Simulation summary

formula & space group & case & functional & result & lab value \\
\hline
TiO2(B) & - & (110)-oriented surface, 10.7 Å film & PBE & ionization energy 7.2 eV & TiO2 (P42/mnm): ionisation energy 8.2 eV ((110) face) \\
SnGe2ZnO4 & #25 & - & rVV10 & average volume per atom 17 Å^3/atom & - \\
Ca2TiMn2O8 & C2/m & - & HSE06 & magnetization M 0.5 μ_B/atom & - \\
Ba2TiNbO6 & P4/mmm & - & r2SCAN & density of states N(E) averaged over approximately EF ± 0.4 eV 0.229 states/eV per atom & - \\
MoVS4 (molybdenum vanadium sulfide) & #59 & - & PBE+D3(BJ) & ΔHf -1.0 eV atom⁻¹ & - \\
WSSe & #156 & arsenic-on-selenium substitution (site 2 of 4), 25% As & PBE+D3(BJ) & unit-cell edge length a 3.198 angstrom; c-axis length 24.86 angstrom; mean distance between the dopant and its 3 nearest neighbours 2.615 angstrom; lattice volume change on a per-atom basis -1.352 % & - \\
YScInN3 (yttrium scandium indium nitride) & #44 & (010)-oriented surface, 9.5 Å film & HSE06 & calculated electronic band gap 2.4 eV & - \\
NbMoAs2 (niobium molybdenum arsenide) & #164 & tin-on-arsenic substitution (site 2 of 2), 1 in 16 & r2SCAN & density of states N(E) averaged over approximately EF ± 0.4 eV 0.465 states/eV per atom & - \\
Sn3SiS8 & - & isolated sheet & HSE06@PBE & ionization energy 7.1 eV & - \\
AuInAsCl(100) surface & #31 & 8.1 Å film & SevenNet-l3i5 (machine-learned potential) & surface energy per unit area 0.0 J m⁻² & - \\
WSiC2 & #160 & vanadium-on-tungsten substitution, 1 in 7 & PBE & substitution energy E_sub -0.9 eV & - \\
WSiGe(010) surface & #59 & 8.0 Å film & r2SCAN & density of states N(E) averaged over approximately EF ± 0.2 eV 0.569 states/eV per atom & - \\